Simulation summary

[r2SCANh] cubic mercury(II) telluride (F-43m, no. 216): effective isotropic shear modulus μ = 14.8 GPa, isotropic modulus of elasticity E = 39.7 GPa, Poisson's ratio of a randomly oriented polycrystal = 0.342, elastic constant C11 = 53.1 GPa, elastic constant C12 = 36.4 GPa, elastic constant C13 = 36.4 GPa; vs experiment: shear modulus = 14.7 GPa, Young's modulus = 39.4 GPa (290 K, Hill average from single-crystal stiffnesses), Poisson's ratio = 0.35 (290 K, Hill average from single-crystal stiffnesses), C11 = 54.8 GPa (zincblende, 290 K), C12 = 36.6 GPa (zinc blende, 300 K)
[HSEsol] 1T-titanium(IV) selenide: formation energy = -1.30 eV per atom
[DFT-r2SCAN] inverse spinel ferrous orthotitanate (Imma, no. 74): unit-cell edge length a = 5.848 Å, unit-cell parameter b = 5.926 Å, unit-cell parameter c = 8.731 Å
[revPBE+D3] tetragonal calcium wolframate (remark: of the electrons alone, at long wavelengths): refr. index = 1.94, birefringence = 0.0151; vs experiment: refractive index = 1.92 (at 430 nm), size of the birefringence = 0.017 (scheelite, single crystal, natural gem mineral)
[PBE+D3] olivine-type lithium nickel phosphate (remark: D3 may have made this false; the highest polar mode's): zone-center TO phonon frequency = 1082 1/cm
[optB86b-vdW] CaF2 (calcium difluoride) (Fm-3m, no. 225) (remark: without LO-TO splitting): highest-frequency Γ mode without LO–TO splitting = 323 1/cm; vs experiment: highest zone-centre phonon = 320 cm⁻¹ (fluorite, Raman spectroscopy)
[r2SCAN0] B5CdK3O10 (P21/c, no. 14): formation energy = -2.44 eV per atom
[PBE0] Na2SiO3 (disodium metasilicate) (Cmc21, no. 36): unit-cell edge length a = 10.528 Å, unit-cell parameter b = 6.087 Å, unit-cell parameter c = 4.817 Å; vs experiment: a = 10.43, b = 6.02, c = 4.81 Å (diffraction, on the paper's own axes)
[revPBE] 2H-aluminium nitride (remark: the highest of several in any direction): LO phonon frequency at Γ = 872 1/cm; vs experiment: zone-centre LO phonon = 912 cm⁻¹ (hexagonal, single crystal, E1, infrared spectroscopy)
[r2SCAN+rVV10] CdCs2Ge3S8 (P212121, no. 19): cohesion energy = 3.67 eV per atom
[G₀W₀@HSE06] Li2SO4·H2O (P21, no. 4), single point on the r2SCAN geometry: calculated minimum direct energy gap = 10.24 eV
[vdW-DF3-opt2] BaSO4 (Pnma): volume per atom = 14.3 Å^3/atom; vs experiment: volume = 14.44 Å³/atom (diffraction)
[r2SCAN with independent particles and HSE06's gap, at long wavelengths] spinel ZnGa2O4 (Fd-3m), on the r2SCAN structure: refr. index = 1.88, birefringence = 0.000; vs experiment: refractive index = 2.074 (spinel, single crystal, at 300 nm, ellipsometry)
[DFT-r2SCAN] Ru2SiTi (Fm-3m, no. 225): volume per atom = 13.2 Å^3/atom
[optB88-vdW] hexagonal rhenium diboride: unit-cell edge length a = 2.917 Å, unit-cell parameter c = 7.514 Å; vs experiment: a = 2.9, c = 7.478 Å (diffraction)
[HSE06, corrected for spin-orbit coupling] AsK3Se11Ta2 (Cc, no. 9): calculated minimum direct energy gap = 2.06 eV
[SCAN] A15 V3Ge (Pm-3n): elastic constant C33 = 309 GPa, elastic constant C44 = 57.1 GPa, elastic constant C66 = 57.1 GPa; vs experiment: C44 = 72.3 GPa (4.2 K)
[B3LYP] layered LiCoO2 (R-3m): effective isotropic shear modulus μ = 93.1 GPa, isotropic modulus of elasticity E = 233 GPa, Poisson's ratio of a randomly oriented polycrystal = 0.253, elastic constant C11 = 399 GPa, elastic constant C12 = 101 GPa, elastic constant C13 = 57.4 GPa; vs experiment: shear modulus = 80 GPa (pulse-echo ultrasound), Young's modulus = 198 GPa (pulse-echo ultrasound), Poisson's ratio = 0.24 (pulse-echo ultrasound)
[DFT-HSE06] CrF3 (R-3c): calculated band gap = 5.22 eV
[BEEF-vdW] Yb (ytterbium) (Fm-3m, no. 225): volume per atom = 36.8 Å^3/atom; vs experiment: Yb (P63/mmc): volume = 41.63 Å³/atom (diffraction)
[DFT-r2SCAN] ReB4 (P63/mmc): elastic constant C44 = 190 GPa
[DFT-HSE06] Cd3Cs2Te4 (Ibam, no. 72): calculated band gap = 2.42 eV; vs experiment: band gap = 2.45 eV (single crystal, direct, undoped)
[DD-RSH-CAM with spin-orbit coupling] TlPbI3 (thallium lead triiodide) (Cmcm, no. 63), using the r2SCAN-rVV10 relaxed structure: calculated minimum direct energy gap = 2.41 eV; vs experiment: band gap = 2.17 eV (single crystal, UV-vis-IR absorption spectroscopy)
[DFT-PBEsol] γ-copper monobromide (F-43m, no. 216), single point on the r2SCAN geometry (remark: on the structure from r²SCAN, of the electrons alone, at long wavelengths): refr. index = 2.61, birefringence = 0.000; vs experiment: refractive index = 2.09 (at 656 nm)
[DFT-HSE06] Ba8S15Sn4 (Pca21, no. 29): formation energy = -1.63 eV per atom
[SCAN] pyrochlore-type lanthanum zirconium oxide: elastic constant C33 = 283 GPa, elastic constant C44 = 90.9 GPa, elastic constant C66 = 90.9 GPa
[r2SCAN0] chalcopyrite AgGaSe2 (I-42d): elastic constant C33 = 70.0 GPa, elastic constant C44 = 23.8 GPa, elastic constant C66 = 28.0 GPa; vs experiment: C33 = 70.7 GPa (inelastic neutron scattering), C44 = 21.2 GPa (inelastic neutron scattering), C66 = 24.7 GPa (inelastic neutron scattering)
[AM05] half-Heusler HoNiSb: formation energy = -0.94 eV per atom
[optB86b-vdW] Zn2SiO4 (R-3): calculated minimum direct energy gap = 2.86 eV; vs experiment: band gap = 5.4 eV (willemite)
[BEEF-vdW] LuNiC2 (Amm2): compressional wave velocity vp = 5.57 km s⁻¹, S-wave velocity VS = 3.23 km s⁻¹, Debye temp. = 465 K; vs experiment: LuNiC2 (monoclinic CDW superstructure, Cm): Debye temperature = 500 K (single crystal, calorimetric, low temperature specific heat)
[optB86b-vdW] phenacite-type lithium orthomolybdate: compressional wave velocity vp = 4.72 km s⁻¹, S-wave velocity VS = 2.34 km s⁻¹, Debye temp. = 324 K
[vdW-DF2] EuPd2Si2 (I4/mmm, no. 139): spin magnetic moment of Eu = 6.72 Bohr magnetons